First-principles data

formula & space group & case & method & remark & result & experimental value \\
\hline
2H-WSe2 & P63/mmc & -0.75% biaxial strain in the (0001) plane & PBE+D3(BJ) & - & calculated E$_g$ 0.87 eV & unstrained WSe2 (P63/mmc): band gap = 1.35 eV (295 K, optical absorption and photoresponse) \\
orthorhombic Ta$_3$VO$_{10}$ & Pmm2, No. 25 & - & PET-OMat-S (machine-learned potential) & - & min. optical phonon freq. at Γ (imag. as negative) -449.5 cm-1 & - \\
cubic V$_2$WNb & Fm$\bar{3}$m, No. 225 & - & PET-OMat-S (machine-learned potential) & - & volume 15.2 Å^3/atom & - \\
ThGeO4 & I41/a & -0.75% biaxial strain in the (001) plane & GGA-PBEsol & - & low-frequency dielectric constant 19.9 & - \\
tetragonal Hg$_2$BrI & I4mm, No. 107 & +1% isotropic strain within the (110) plane & GGA-PBEsol & - & out-of-plane strain ε$_⊥$ for the (110) orientation -0.517 % & - \\
Pd4Al3Ge & R3 & - & GGA-PBEsol & - & calculated E$_g$ 0.00 eV & - \\
SiZrO4 & R-3m & - & GGA-PBEsol & - & E$_{form}$ -2.53 eV/atom & SiZrO4 (phase not stated): formation enthalpy = -2023.8 kJ/mol (298 K) \\
orthorhombic GeCr$_2$O$_4$ & I2$_1$2$_1$2$_1$, No. 24 & - & r2SCAN meta-GGA & - & net magnetization 0.00 Bohr magnetons per atom & - \\
rock-salt CdTe & Fm$\bar{3}$m, No. 225 & - & GGA-PBEsol & - & density of states within about 0.2 eV of the Fermi energy 0.442 states/eV per atom; average Fermi velocity 5.990 10⁵ m/s & - \\
orthorhombic MnFe$_2$V$_2$O$_8$ & Cmce, No. 64 & - & PBE+U & - & a 6.267 angstrom; b-axis length 11.90 angstrom; unit-cell parameter c 8.483 angstrom & - \\
rhombohedral GaBP$_2$ & R3m, No. 160 & - & GGA-PBEsol & - & Voigt–Reuss–Hill shear modulus 80.68 GPa; VRH Young's modulus 194.9 GPa; stiffness matrix element C11 212.2 GPa; stiffness matrix element C12 51.37 GPa; stiffness matrix element C13 49.96 GPa & - \\
tetragonal TiTaAl$_6$ & P4/mmm, No. 123 & - & GGA-PBE & - & volume 16.0 Å^3/atom & - \\
monoclinic In$_2$Ga$_3$AlP$_6$ & Cm, No. 8 & -1.5% uniaxial deformation along [010] & GGA-PBEsol & - & a 14.71 angstrom; b-axis length 3.875 angstrom; unit-cell parameter c 9.460 angstrom; density 4.167 g/cm^3; mean nearest-neighbor separation 2.382 angstrom; shortest In–neighbor distance in the first coordination shell 2.500 angstrom & - \\
hexagonal Zn$_5$Ga & P$\bar{6}$m2, No. 187 & -4.5% uniaxial deformation along [1$\bar{1}$00], cell otherwise fixed & GGA-PBEsol & doubtful: the k-mesh, or the interpolation on it, may be too coarse & density of states within about 0.2 eV of the Fermi energy 0.259 states/eV per atom & - \\
CsCl-type TiRu & - & external pressure of 1.5 GPa & GGA-PBEsol & without LO-TO splitting & highest Γ-point phonon frequency 235 cm-1 & - \\
TiF$_3$ & - & free-standing 2D crystal, -1% in-plane biaxial strain & HSEsol & doubtful: this k-mesh is coarse for a metal & ionization energy 6.74 eV & - \\
body-centered tetragonal In & - & -1.5% isotropic strain within the (001) plane & GGA-PBE & - & calculated E$_g$ 0.00 eV & unstrained In (I4/mmm): band gap = 0 eV (a metal, no gap) \\
tetragonal Ba$_2$ZrPbO$_6$ & P4/mmm, No. 123 & +1.5% isotropic strain within the (001) plane & GGA-PBE & - & a 4.359 angstrom; unit-cell parameter c 8.481 angstrom; density 6.896 g/cm^3; mean nearest-neighbor separation 2.314 angstrom; shortest Zr–neighbor distance in the first coordination shell 2.065 angstrom; longest center-to-vertex distance in the Zr coordination polyhedron 2.179 angstrom & - \\
rhombohedral Ti$_7$CN$_6$ & R$\bar{3}$m, No. 166 & - & r2SCAN meta-GGA & - & a 3.002 angstrom; unit-cell parameter c 51.48 angstrom; density 5.344 g/cm^3; mean nearest-neighbor separation 2.117 angstrom; shortest C–neighbor distance in the first coordination shell 2.122 angstrom; longest center-to-vertex distance in the C coordination polyhedron 2.122 angstrom & - \\
BIBO (BiB$_3$O$_6$) & - & -2.4% uniaxial deformation along [001] & GGA-PBEsol & - & min. optical phonon freq. at Γ (imag. as negative) 129.3 cm-1; one-third of the trace of the high-frequency dielectric tensor 3.558; n$_∞$ (orientational average) 1.886 & unstrained BiB3O6 (C2): refractive index = 1.8111 (at 589 nm, middle principal value); unstrained BiB3O6 (monoclinic, C2): electronic permittivity = 2.9 (single crystal, along b, 300 K, polarized IR reflectivity) \\
trigonal CdHg$_3$Zn$_2$Se$_6$ & P3m1, No. 156 & - & r2SCAN meta-GGA & - & E$_{form}$ -0.49 eV/atom & - \\
cubic MgZnIn$_4$O$_8$ & F$\bar{4}$3m, No. 216 & - & GGA-PBE & - & conduction-band effective mass 0.20 m₀ & - \\
tetragonal CuInO$_2$ & P4mm, No. 99 & - & GGA-PBE & doubtful: it includes the strain energy of another functional's geometry & E$_{form}$ -0.69 eV/atom & - \\
hexagonal Na$_3$Ba$_3$BiP$_2$ & P$\bar{6}$, No. 174 & [0001]–[11$\bar{2}$0] shear strain: +3.6% & HSE06@PBE & - & calculated minimum direct energy gap 1.113 eV & - \\
rock-salt BaO & - & - & GGA-PBEsol & without LO-TO splitting & highest Γ-point phonon frequency 95 cm-1 & highest zone-centre phonon = 146 cm⁻¹ (infrared TO mode) \\
cubic K$_3$Bi & Fm$\bar{3}$m, No. 225 & - & GGA-PBE & - & E$_{form}$ -0.36 eV/atom & K3Bi (P63/mmc): formation enthalpy = -226.5 kJ/mol \\
trigonal Bi$_2$TeSe & P3m1, No. 156 & -1.5% uniaxial deformation along [1$\bar{1}$00] & PBE0@PBE & doubtful: the step to a band edge, which was taken from another method's bands, may not hold here & calculated E$_g$ 0.87 eV & - \\
trigonal InGaPAs & P3m1, No. 156 & - & PET-OMat-S+D3(BJ) (machine-learned potential) & without LO-TO splitting & highest Γ-point phonon frequency 339 cm-1 & - \\
monoclinic NaLi$_7$O$_4$ & Cm, No. 8 & biaxially strained by +1% in the (010) plane, cell otherwise fixed & revTPSS & doubtful & hole effective mass (harmonic mean over directions) 2.342 m₀ & - \\
rhombohedral Pb$_2$SSe & R$\bar{3}$m, No. 166 & initial symmetry: Cm (No. 8) & r2SCAN meta-GGA & - & density 7.780 g/cm^3; mean nearest-neighbor separation 3.020 angstrom; a 4.297 angstrom; unit-cell parameter c 21.04 angstrom; minimum nearest-neighbour distance for Pb 3.001 angstrom & - \\
orthorhombic FeVO$_4$ & F222, No. 22 & - & GGA-PBEsol & doubtful: it includes the strain energy of another functional's geometry & E$_{form}$ -1.93 eV/atom & FeVO4 (P-1): formation enthalpy = -277.72 kcal/mol (298 K) \\
2H beta-GaSe & - & -1.5% isotropic strain within the (0001) plane & PBE+D3(BJ) & - & volume 24.1 Å^3/atom & unstrained GaSe (P63/mmc): volume = 24.24 Å³/atom (diffraction) \\